First-principles data

r2SCAN+rVV10 gives C12H18Cl4N2OZn [P-1] a cell volume per atom of 11 Å³ per atom.
r2SCAN predicts that SrMg2Ag2In [P-3m1] has a cell volume per atom of 24 Å³ per atom.
r2SCAN gives Sc$_{3}$CrAl$_{3}$Ge$_{2}$ [No. 189] a cell volume per atom of 18 Å³ per atom.
r2SCAN predicts that Y$_{2}$InN [No. 63] has a cell volume per atom of 21 Å³ per atom.
r2SCAN gives Ba$_{8}$In$_{2}$Bi [No. 12] a cell volume per atom of 48 Å³ per atom.
r2SCAN predicts that CaYAgAu [No. 216] has a cell volume per atom of 23 Å³ per atom.
r2SCAN predicts that Hf$_{5}$Ge$_{2}$Si$_{2}$ [No. 64] has a cell volume per atom of 18 Å³ per atom.
r2SCAN+rVV10 gives LiCeBi$_{2}$ [No. 129] a cell volume per atom of 27 Å³ per atom.
r2SCAN predicts that Eu$_{2}$Ta$_{2}$O$_{7}$ [No. 63] has a cell volume per atom of 14 Å³ per atom. Experimentally, it has a volume of 13.88 Å³/atom (diffraction).
r2SCAN gives Ca$_{2}$Fe$_{2}$N$_{3}$ [No. 12] a cell volume per atom of 13 Å³ per atom.
r2SCAN predicts that Ag7Zn5 [C2/m] has a cell volume per atom of 16 Å³ per atom.
r2SCAN gives LaSc$_{2}$Zr [No. 123] a cell volume per atom of 27 Å³ per atom.
r2SCAN gives CaZrRh$_{2}$ [No. 123] a cell volume per atom of 19 Å³ per atom.
r2SCAN gives La$_{2}$MgPt$_{4}$Si$_{3}$ [No. 115] a cell volume per atom of 19 Å³ per atom.
r2SCAN+rVV10 gives Rb$_{2}$CaUSe$_{4}$ [No. 10] a cell volume per atom of 31 Å³ per atom.
r2SCAN predicts that Sc$_{4}$MgNi$_{5}$ [No. 123] has a cell volume per atom of 15 Å³ per atom.
r2SCAN predicts that Ir3Al4 [R-3m] has a cell volume per atom of 15 Å³ per atom.
r2SCAN predicts that Ba$_{2}$LaPuO$_{6}$ [No. 14] has a cell volume per atom of 17 Å³ per atom.
r2SCAN predicts that M′-type NdTaO$_{4}$ has a cell volume per atom of 13 Å³ per atom. When NdTaO4 (C2/c) is measured, the volume is 13.12 Å³/atom (diffraction).
r2SCAN gives SrRuGa$_{4}$ [No. 51] a cell volume per atom of 20 Å³ per atom.
r2SCAN gives Li$_{2}$ZrAs$_{2}$ [No. 164] a cell volume per atom of 19 Å³ per atom.
r2SCAN predicts that EuBiW$_{2}$O$_{9}$ [No. 62] has a cell volume per atom of 14 Å³ per atom. In the lab, it shows a volume of 13.99 Å³/atom (293 K, diffraction).
r2SCAN+rVV10 predicts that CsAgO [No. 139] has a cell volume per atom of 26 Å³ per atom. In the lab, it shows a volume of 26.96 Å³/atom (diffraction).
r2SCAN predicts that BaCrPdAs$_{2}$ [No. 119] has a cell volume per atom of 23 Å³ per atom.
r2SCAN gives Na$_{4}$U$_{3}$TiN$_{8}$ [No. 5] a cell volume per atom of 14 Å³ per atom.
r2SCAN+rVV10 predicts that Tl$_{3}$In$_{3}$SnBr$_{8}$ [No. 166] has a cell volume per atom of 38 Å³ per atom.
r2SCAN predicts that Ca4Ag2ZnGa [R-3m] has a cell volume per atom of 25 Å³ per atom.
r2SCAN+U+rVV10 predicts that WTl2Br6 [I4/m, No. 87] has a cell volume per atom of 30 Å³ per atom.
r2SCAN+U gives Ag$_{2}$MnF$_{5}$ [No. 15] a cell volume per atom of 14 Å³ per atom.
r2SCAN+U gives Ba$_{3}$Mn$_{2}$PuO$_{9}$ [No. 164] a cell volume per atom of 14 Å³ per atom.
r2SCAN+U gives CsAgPuCl$_{5}$ [No. 15] a cell volume per atom of 35 Å³ per atom.
r2SCAN gives CePuO$_{5}$ [No. 15] a cell volume per atom of 16 Å³ per atom.